DFT results

compound	symmetry	theory	cell volume per atom [Å³/atom]	measured
CaSc5Pt6	Cmmm	DFT-r2SCAN	18	-
orthorhombic BaSSe₂V	Amm2	DFT-r2SCAN	25	-
tetragonal Bi₄Pt₄Ti₃	I-42m	DFT-r2SCAN	23	-
La2RuOsP2O2	P-4m2	DFT-r2SCAN	17	-
orthorhombic B₂EuH₁₁N	Pnma	DFT-r2SCAN	9	-
C8H6O3W	P21/c	r2SCAN+rVV10	11	-
Ti6RuZn5	Cmmm	DFT-r2SCAN	15	-
hexagonal SbSc	P6₃/mmc	r2SCAN+rVV10	26	SbSc (Fm-3m): volume = 24.87 Å³/atom (diffraction)
RbSrCl3	Pnma	r2SCAN+rVV10	33	-
HfCrSi2	Pbam	DFT-r2SCAN	14	-
hexagonal Ca₃InO	P6₃/mmc	DFT-r2SCAN	24	-
tetragonal AuBr₂Cl₄CuRb₂	I4/mmm	r2SCAN+rVV10	27	-
tetragonal CuO₆RaSi₂	I4/mmm	DFT-r2SCAN	14	-
Ba2AuBi3	Pmm2	r2SCAN+rVV10	36	-
orthorhombic Ag₅Al₆Ca₃	Pmmn	DFT-r2SCAN	20	-
monoclinic Br₈CrNa₃Tl₃	C2/m	r2SCAN+U+rVV10	31	-
orthorhombic MoPtRhV	Pmmm	DFT-r2SCAN	14	-
ZnAl2Se4	P-42m	DFT-r2SCAN	24	ZnAl2Se4 (I-4): volume = 23.58 Å³/atom (diffraction)
K4Np3MoO12	C2/m	r2SCAN+U	15	-
monoclinic Cu₂O₁₀PtRa₃Y₂	C2/m	r2SCAN+U	15	-
tetragonal HfNbSn	I4/mmm	DFT-r2SCAN	21	-
tetragonal F₇Fr₃Os	P4/mbm	DFT-r2SCAN	22	-
orthorhombic Ag₂AuS₄Sb	Pmn2₁	DFT-r2SCAN	24	-
orthorhombic AgAlAs₂Na₂	Ibam	DFT-r2SCAN	21	-